Al4N2PAs (space group P3m1, No. 156) by GGA-PBEsol => formation energy -0.62 eV per atom
CsInBr3 (space group P-1, No. 2) by sX-LDA => calculated smallest direct gap 3.336 eV
ordered Ga0.5Al0.5Sb(100) surface (space group Pmn2_1, No. 31), 4.3 Å film by PET-OMat-S (machine-learned potential) => surface energy 0.40 J/m²
Bi2PbSnO6 (space group R3, No. 146) by GGA-PBEsol => mean electronic relative permittivity 6.807, long-wavelength refractive index (mean over directions) 2.609, birefringence (extraordinary less ordinary index) -0.110
Y5Cu4Ga (space group P4/mmm), Si substituting for Ga, 1 in 4 by DFT-LDA => density of states within about 0.4 eV of the Fermi level 0.775 states/eV per atom
rhodium(III) oxide(100) surface (space group Pbcn, No. 60), 10.8 Å film by rev-vdW-DF2 => calculated band gap 0.40 eV; vs lab value: bulk Rh2O3 (I, R-3c): band gap = 1.4 eV
Hg3S2Se(11-20) surface (space group P3m1, No. 156), 6.3 Å film by r²SCAN => ionization energy 5.67 eV
PtNi2CuAl4(110) surface (space group P4mm, No. 99), 10.3 Å film by SG4 => density of states within about 0.2 eV of the Fermi level 0.376 states/eV per atom
FeMoO4Cl (space group P4/nmm, No. 129) by rev-vdW-DF2 (remark: not the ground state) => calculated band gap 0.39 eV
ordered MoS1.2Se0.8 (space group Cm, No. 8) by rVV10 => formation energy -0.82 eV per atom
KGeVCl6(11-20) surface (space group P312, No. 149), 13.0 Å film by GGA-PBEsol => surface energy 0.18 J/m²
HfNbCN (space group P3m1, No. 156) by r²SCAN => volume 11.4 Å³ per atom
Y2PdAu3Ga4 (space group P-4m2, No. 115), neutral Ga vacancy (V_Ga) (site 3 of 3), 30-atom cell, from the pure elements by r²SCAN => formation energy 1.42 eV
BC8 silicon, substitutional Ga dopant (Ga_Si), 1 in 64 by WC (remark: doubtful: it includes the strain energy of another functional's geometry) => substitution energy 0.31 eV
Y4SnTe4(010) surface (space group C2/m, No. 12), 8.6 Å film by HSE => calculated band gap 0.69 eV
Fe4PtNi(110) surface (space group Pmmm, No. 47), 8.3 Å film by DFT-LDA => work function 4.99 eV
Heusler ScPd2Pb(110) surface, 9.3 Å film by r2SCAN+rVV10 (remark: doubtful: it includes the strain energy of another functional's geometry) => surface energy 1.24 J/m²
Ta4Ir(101) surface (space group I4/m, No. 87), 9.0 Å film by r²SCAN => calculated band gap 0.00 eV
tetragonal scheelite bismuth vanadate by B3PW91 => calculated widest gap near the Fermi level 3.658 eV, calculated gap between filled and empty levels 3.658 eV
Ag4Cu, (001)-oriented film, about 11 Å thick ({103} on the underlying tetragonal axes), with Zn for the outermost Ag by HISS => calculated band gap 0.00 eV
tetragonal silver indium selenide by SevenNet-0 (machine-learned potential) => volume 29.1 Å³ per atom; vs lab value: volume = 27.27 Å³/atom (diffraction)
SrAu6Si(10-10) surface (space group R-3m, No. 166), 5.8 Å film by r2SCAN+rVV10 (remark: doubtful: it includes the strain energy of another functional's geometry) => surface energy 0.97 J/m²
FeNi4Al (space group C2/m, No. 12) by PBEsol+SOC => density of states within about 0.2 eV of the Fermi level 0.845 states/eV per atom, largest spin moment on one atom 2.543 μB, largest orbital moment on one atom, in size 0.041 μB
ordered Si0.5Ge0.5 (space group Fmmm, No. 69) by HSE => calculated band gap 0.50 eV; vs lab value: Si0.5Ge0.5 (alloy, amorphous): optical gap = 1.45 eV (film, hydrogenated a-Si,Ge:H, about 50 at.% Ge, glow discharge, Tauc plot)